DFT results

| Compound | Space group | System | experiment | Functional | Remark | Result |
|---|---|---|---|---|---|---|
| CrN | P-6m2, #187 | - | CrN (Fm-3m): volume 8.92 Å³/atom (diffraction) | TPSS | - | volume 8 Å³/atom |
| Sn2SiGe3 | Cm, #8 | - | - | DFT (PBEsol) | - | formation energy 0.1 eV/atom |
| ordered W0.25Mo0.75Te2 | Imm2, #44 | - | - | r2SCAN meta-GGA | - | theoretical smallest direct gap 1.032 eV |
| InGaAl2N4 | P-42m, #111 | - | - | DFT (PBE) | without LO-TO splitting | highest zone-center phonon 653 cm-1 |
| TaWN | P3m1, #156 | - | - | PW91 | - | theoretical band gap 0.0 eV |
| ZrSiC2 | P3m1, #156 | - | - | PET-OMat-S (machine-learned potential) | - | elastic constant C44 9.56 GPa; Poisson's ratio (Hill average) 0.379 |
| AgCuIn2 | Pmm2, #25 | at p = 16 GPa | - | DFT (PBEsol) | - | density of states within about 0.2 eV of the Fermi level 0.236 states/eV per atom; mean Fermi velocity 9.770 10⁵ m/s |
| MoGeNi | I4mm, #107 | at the lattice parameters of MoGeSi | - | optB86b-vdW | - | density of states within about 0.2 eV of the Fermi level 1.098 states/eV per atom; mean Fermi velocity 2.847 10⁵ m/s |
| ZnTe | P6_422, #181 | - | ZnTe (zincblende, F-43m): density 5.64 g/cm³ | DFT (PBE) | - | lattice constant a 4.349 Å; lattice constant c 9.770 Å; density 6.008 g/cm³; mean distance to the nearest neighbour 2.716 Å |
| TiNbSi4 | Amm2, #38 | - | - | DFT (PBEsol) | - | longest distance from Ti to its first shell of neighbours 2.773 Å |
| VWMo2S8 | P3m1, #156 | at the lattice parameters of NbWMo2S8 | - | PBE+D3(BJ) | - | magnetic moment 0.1 μB/atom |
| BaCd2P2 | P-3m1, #164 | (11-20)-plane biaxial strain: -0.5% | - | DFT (PBE) | - | volume 26 Å³/atom |
| fcc Co | - | - | volume 11.17 Å³/atom (diffraction) | EAM (force field) | - | volume 11 Å³/atom |
| stannite-type Ag2ZnSnS4 | - | - | - | HSE06@PBE | - | theoretical band gap 1.2 eV |
| FeTi2S2Se2 | C2/m | at 10 GPa | - | DFT (PBE) | - | density of states within about 0.2 eV of the Fermi level 0.522 states/eV per atom |
| TaNb3V2C3 | Cm, #8 | - | - | DFT (PBEsol) | - | density of states within about 0.2 eV of the Fermi level 0.404 states/eV per atom |
| SnSi3C4 | P-43m | - | - | DFT (PBEsol) | - | electron effective mass 0.60 m_e |
| InGa2Al2Sb5 | Cm, #8 | (010)-plane biaxial strain: +1.6% | - | DFT (PBE) | - | longest distance from Ga to its first shell of neighbours 2.744 Å; strain normal to the (010) plane -0.840 % |
| GeSb2Se2Te2 | - | ultrathin sheet, both in-plane lattice constants changed by -1.5% | - | DFT (PBEsol) | doubtful | ionization potential 5.6 eV |
| ordered Ga0.25Al0.75As | Amm2, #38 | - | - | DFT (PBEsol) | - | lattice constant a 4.018 Å; lattice constant b 8.030 Å; lattice constant c 11.34 Å; density 4.087 g/cm³; mean distance to the nearest neighbour 2.457 Å; shortest distance from As to its first shell of neighbours 2.455 Å |
| GaSe | - | ultrathin sheet | - | DFT (PBEsol) | - | theoretical smallest direct gap 2.199 eV |
| CoAs2 | P2_1/c, #14 | - | volume 15.42 Å³/atom (diffraction) | DFT (PBE) | - | volume 16 Å³/atom |
| NbFeZn2 | P4/mmm, #123 | - | - | DFT (PBEsol) | - | theoretical band gap 0.0 eV |
| CaTiMoO6 | P312, #149 | - | - | B3LYP | - | theoretical band gap 4.3 eV |
| HfMoO5 | I4mm, #107 | at p = 7.5 GPa | - | HSE06@PBE | - | theoretical band gap 2.9 eV |
| AgCu7O4 | P2/m | - | - | r2SCAN+rVV10 | - | formation energy -0.5 eV/atom |
| Ba2PbSnO6 | I4/m, #87 | at p = 6 GPa | - | PBE+D3 | - | volume 15 Å³/atom |
| NaLaRu2O6 | P4/mmm, #123 | - | - | DFT (PBE) | - | lattice constant a 3.972 Å; lattice constant c 7.727 Å; density 6.268 g/cm³; mean distance to the nearest neighbour 2.105 Å |
| Mn3Ir | P6_3/mmc, #194 | [1-100], [0001] shear strain component = +3.6% | - | DFT (PBE) | - | density of states within about 0.2 eV of the Fermi level 1.117 states/eV per atom; energy relative to the unstrained cell 7.713 meV/atom; shear stress 5.877 GPa |
| Li2InPb | Fm-3m, #225 | - | - | PBE+D3 | without LO-TO splitting | highest zone-center phonon 273 cm-1 |
| Sr2TiSnO6 | C2/m, #12 | - | - | DFT (PBE) | - | theoretical band gap 2.9 eV |
| LaGdV2O6 | P4/mmm, #123 | - | - | DFT (PBE) | not the ground state | lattice constant a 3.875 Å; lattice constant c 7.730 Å; density 7.069 g/cm³; mean distance to the nearest neighbour 2.090 Å |